DFT results

## hexagonal close-packed Ir, pressurized to 20 GPa
PET-OMat-S (machine-learned potential) results
remark: without LO-TO splitting
top optical phonon: 223 cm-1

## WO3 (Pm-3m), uniaxial [001] strain of +1.6%
WC results
remark: without LO-TO splitting
top optical phonon: 599 cm-1

## CsKBrI (P4mm)
PET-OMAD-S (machine-learned potential) results
remark: without LO-TO splitting
top optical phonon: 90 cm-1

## B2 CoSi
PET-OMat-S (machine-learned potential) results
remark: without LO-TO splitting
top optical phonon: 266 cm-1
experimental value: CoSi (P213): highest zone-centre phonon 420 cm⁻¹ (single crystal, infrared reflectivity)

## Ge3Si (P63mc)
GFN1-xTB (tight binding) results
remark: without LO-TO splitting
top optical phonon: 323 cm-1

## YGe2NbO8 (I-4)
PBE results
remark: without LO-TO splitting
top optical phonon: 715 cm-1

## C5Si (P3m1)
PBEsol results
remark: without LO-TO splitting
top optical phonon: 1232 cm-1

## Zn2SeTe (P3m1), -1.5% biaxial strain in the (11-20) plane
Stillinger-Weber (force field) results
remark: without LO-TO splitting
top optical phonon: 320 cm-1

## ZrS3 (P21/m), ε_biax = -1% in the (001) plane
GFN1-xTB (tight binding) results
remark: doubtful: it relaxed to a cell whose proportions differ from the given one's by over 8%; without LO-TO splitting
top optical phonon: 468 cm-1
experimental value: unstrained ZrS3 (monoclinic ZrS3 type, P21/m): highest zone-centre phonon 527 cm⁻¹ (Raman spectroscopy)

## Cs2Ag2SiGeO6 (C2)
PBEsol results
remark: without LO-TO splitting
top optical phonon: 991 cm-1

## perovskite KTaO3
PBEsol results
remark: without LO-TO splitting
top optical phonon: 533 cm-1
experimental value: highest zone-centre phonon 543 cm⁻¹ (powder, 300 K, infrared reflectivity)

## rutile TiO2 (P42/mnm)
r2SCAN results
remark: without LO-TO splitting
top optical phonon: 811 cm-1
experimental value: highest zone-centre phonon 826 cm⁻¹ (rutile, Raman-active B2g mode)

## RbLi2CuS2 (P-6m2)
SevenNet-0 (machine-learned potential) results
remark: without LO-TO splitting
top optical phonon: 311 cm-1

## CaH2O2, 2D sheet, -3% in-plane biaxial strain
PBE results
remark: without LO-TO splitting
top optical phonon: 3815 cm-1

## rutile SnO2 (P42/mnm), +2.25% shear strain between [100] and [001]
r2SCAN+D3(BJ)-ATM results
remark: without LO-TO splitting
top optical phonon: 770 cm-1
experimental value: unstrained SnO2 (rutile, P42/mnm): highest zone-centre phonon 779.2 cm⁻¹ (powder, Raman)

## CdPbS2 (P-4m2), lattice parameters set to CdHgS2 values
LDA results
remark: without LO-TO splitting
top optical phonon: 341 cm-1